First-principles data

Formula, Space group, Case, Theory, Remark, Result, measured
CuAl2-type iron distannide, -, "(101) surface plane, 4.1 Å thick", PBEsol, not the ground state, surface energy γ 0.97 J/m2, -
CdMgZn2S2Se2, No. 3, -, HSE06@PBE, -, calculated energy band gap 2.60 eV, -
alpha-GeTe, R3m, "(11-20) surface, 12.5 Å film", r²SCAN, -, ionisation energy 4.75 eV, -
Ga2AlN3, No. 156, -, PBE+D3(BJ), -, calculated largest energy gap near the Fermi level 2.288 eV; calculated HOMO-LUMO energy gap ΔEHL 2.288 eV, "Ga2AlN3 (alloy, P63mc): band gap = 4.09 eV (film, photoluminescence peak)"
caesium germanium bromide, No. 140, -, PET-OMAD-S (machine-learned potential), -, volume 32.7 Å3/atom, -
GeSb2Se2Te2, No. 160, "neutral F interstitial, 28-atom cell, μi = μi(pure element)", vdW-DF2, doubtful: it includes the strain energy of another functional's geometry, E_form -1.70 eV, -
L12 AgPt3, Pm-3m, -, PET-MAD-S 1.6 (machine-learned potential), -, volume 15.7 Å3/atom, volume = 14.83 Å³/atom (diffraction)
Al3GaAs2Sb2, Pm, -, PBEsol, -, volume 25.9 Å3/atom, -
InGaSb2, No. 31, "(100) surface plane, 4.4 Å thick", LDA, -, surface energy γ 0.46 J/m2, -
Ta, -, "(110) film, about 14 Å thick, with Ti for the outermost Ta", r²SCAN, -, DOS near EF (about ±0.2 eV) 1.194 states/eV per atom; spin polarization P close to the Fermi level 15.64 %; max. atomic spin moment ms 1.104 μB, -
Sc3AlInN5, No. 8, -, PBEsol, -, mh* (harmonic average over directions) 0.579 m0; mixing energy relative to Sc3In2N5 and Sc3Al2N5 in the C2/m structure 24.50 meV/atom, -
silicon dioxide, -, "(001) surface slab, thickness of about 9 Å, with substitution of the outermost O by Se", PBE+D3, -, E_vac − E_CBM 4.06 eV, -
ZrTiNiSi3, Amm2, -, PET-OMat-S (machine-learned potential), -, lowest zone-centre optic mode frequency (negative when imaginary) 115.1 cm-1, -
LiNiGa2, No. 225, -, r²SCAN, -, DOS near EF (about ±0.4 eV) 0.234 states/eV per atom, -
Ca2CuO2Br2, -, "substitutional Se impurity at the Br site in a sheet, substitution level 1/8", r2SCAN+SOC, -, DOS near EF (about ±0.4 eV) 0.171 states/eV per atom, -
zinc-blende aluminium phosphide, No. 216, "neutral Al vacancy, 54 atoms per supercell", LDA, "doubtful: the moment doesn't fit the electron count, so bands are partly filled on this k-mesh", calculated largest energy gap near the Fermi level 1.024 eV; calculated HOMO-LUMO energy gap ΔEHL 0.000 eV, undoped AlP (F-43m): band gap = 2.45 eV (300 K)
Fe3Co2Ni, No. 65, "(010) surface plane, 5.8 Å thick", PBE, -, DOS near EF (about ±0.2 eV) 1.055 states/eV per atom; spin polarization P close to the Fermi level -74.26 %; max. atomic spin moment ms 2.932 μB, -
HfZrW2O10, No. 1, -, CHGNet 0.3.0+D3(BJ) (machine-learned potential), -, Voigt–Reuss–Hill shear modulus 49.90 GPa; E_Hill 127.0 GPa; maximum zone-centre vibrational frequency of the computational cell 960.6 cm-1; mixing energy relative to ZrWO5 and HfWO5 in the Cc structure -0.395 meV/atom; ν_VRH 0.272; longitudinal wave velocity of the polycrystalline aggregate 4.607 km/s, -
hafnium trialuminide, No. 12, "substitutional Ga impurity at the Al site (site 1 of 3), substitution level 1/24", PW91, doubtful: it includes the strain energy of another functional's geometry, energy of substitution 0.00 eV, -
Sn4Si3GeO16, No. 44, -, LDA, doubtful: it includes the strain energy of another functional's geometry, mixing energy relative to SnGeO4 and SnSiO4 in the Immm structure -5.909 meV/atom, -
Ge2CO2, No. 119, "2D sheet, 4-layer slab", LAK, -, effective mass of electrons 0.30 m0, -
SbSI, Pnma, -, PBE+D3, -, heat of formation -0.59 eV atom⁻¹, SbSI (phase not stated): formation enthalpy = -25.4 kcal/mol (vapour pressure measurement)
SrAl2Si2, P-3m1, "(11-20) surface, 6.3 Å film", PET-OMAD-S (machine-learned potential), -, surface energy γ 0.90 J/m2, -
TaWSi4, No. 65, -, r2SCAN+SOC, -, DOS near EF (about ±0.2 eV) 0.217 states/eV per atom, -